Computed values

When V₂MoO₈ in Pmmn is calculated with r2SCAN, the formation energy per atom is -2.31 eV atom⁻¹. When CsScPt₄P₂ in P4/mmm is calculated with r²SCAN+rVV10, the formation energy per atom is -0.80 eV atom⁻¹. When BaSeS in C2 is calculated with r²SCAN+rVV10, the formation energy per atom is -1.64 eV atom⁻¹. When Ca₁₂Al₁₄O₃₃ in P1 is calculated with r2SCAN, the formation energy per atom is -3.30 eV atom⁻¹. Experimentally, Ca12Al14O33 (I-43d) has a formation enthalpy of -19430 kJ/mol, or -3.4132 eV/atom (298 K). When Y₂Rh₄TlPb in R3̄m is calculated with r2SCAN, the formation energy per atom is -0.59 eV atom⁻¹. We ran r²SCAN+rVV10 on LiTl₂YCl₆ in Fm3̄m and found that its formation energy per atom is -2.01 eV atom⁻¹. We ran r²SCAN+rVV10 on Na₂CuSbSe₃ in P2₁3 and found that its formation energy per atom is -0.69 eV atom⁻¹. We ran r2SCAN on K₂Te₃ in Pnma and found that its formation energy per atom is -0.87 eV atom⁻¹. We ran r2SCAN on LiSbSi₂O₆ in C2/c and found that its formation energy per atom is -2.51 eV atom⁻¹. When LiZnN in F4̄3m is calculated with rev-vdW-DF2, the formation energy per atom is -0.37 eV atom⁻¹. When it is measured, the formation enthalpy is -137 kJ/mol (powder, high-temperature oxide melt drop solution calorimetry). We ran PBEsol on CaPd2B2C in I4/mmm and found that its formation energy per atom is -0.43 eV atom⁻¹. When Cr2S3 in C2/m is calculated with r2SCAN, the formation energy per atom is -1.00 eV atom⁻¹. In experiments on Cr2S3 (phase not stated), the formation enthalpy is -110 kcal/mol (298 K). We ran PBEsol on L10 CuAu and found that its formation energy per atom is -0.06 eV atom⁻¹. When it is measured, the formation enthalpy is -18 kJ/mol (at 320 K, by liquid tin solution calorimetry). We ran PBE on Ac₂Cu in P3̄m1 and found that its formation energy per atom is -0.07 eV atom⁻¹. We ran r²SCAN+rVV10 on RbScCl₄ in Cmcm and found that its formation energy per atom is -2.44 eV atom⁻¹. When AuGeAs in R3m is calculated with optB86b-vdW, the formation energy per atom is 0.04 eV atom⁻¹. We ran r2SCAN on NaAu in Cmcm and found that its formation energy per atom is -0.27 eV atom⁻¹. We ran r2SCAN on CaLaH₄F in R3m and found that its formation energy per atom is -1.41 eV atom⁻¹. When NbI₂Cl₃ in P1̄ is calculated with r²SCAN+rVV10, the formation energy per atom is -1.15 eV atom⁻¹. We ran r2SCAN on MgCuGa2 in Cmcm and found that its formation energy per atom is -0.19 eV atom⁻¹. We ran r²SCAN+rVV10 on Na₂BeF₄ in Pnma and found that its formation energy per atom is -3.27 eV atom⁻¹. When CsIn₄SbAs in I4̄m2 (spin polarisation off) is calculated with r2SCAN, the formation energy per atom is -0.27 eV atom⁻¹. When LiBeSi2P in P3m1 is calculated with r2SCAN, the formation energy per atom is -0.03 eV atom⁻¹. When KHCO3 in P1 is calculated with r2SCAN, the formation energy per atom is -1.60 eV atom⁻¹. We ran PBE on MgPdAl in Pnma and found that its formation energy per atom is -0.64 eV atom⁻¹. When Li₅Cu₂Si₂ in P3̄m1 is calculated with r²SCAN+rVV10, the formation energy per atom is -0.27 eV atom⁻¹. We ran r2SCAN on La₂O₂(CN₂) in P3̄m1 and found that its formation energy per atom is -2.33 eV atom⁻¹. We ran r2SCAN on Hf₄Sn₃B₄ in P6̄m2 and found that its formation energy per atom is -0.69 eV atom⁻¹. We ran r²SCAN+rVV10 on BaAuP in P213 and found that its formation energy per atom is -0.98 eV atom⁻¹. We ran HSE06 on antifluorite Li₂Se and found that its formation energy per atom is -1.39 eV atom⁻¹. In experiments on Li2Se (Fm-3m), the formation enthalpy is -420 kJ/mol (298 K, thermochemical tables). When NaSrSb in P4/nmm is calculated with r²SCAN+rVV10, the formation energy per atom is -1.00 eV atom⁻¹. When CaZnSn₂P₄ in I4̄ is calculated with r2SCAN, the formation energy per atom is -0.36 eV atom⁻¹.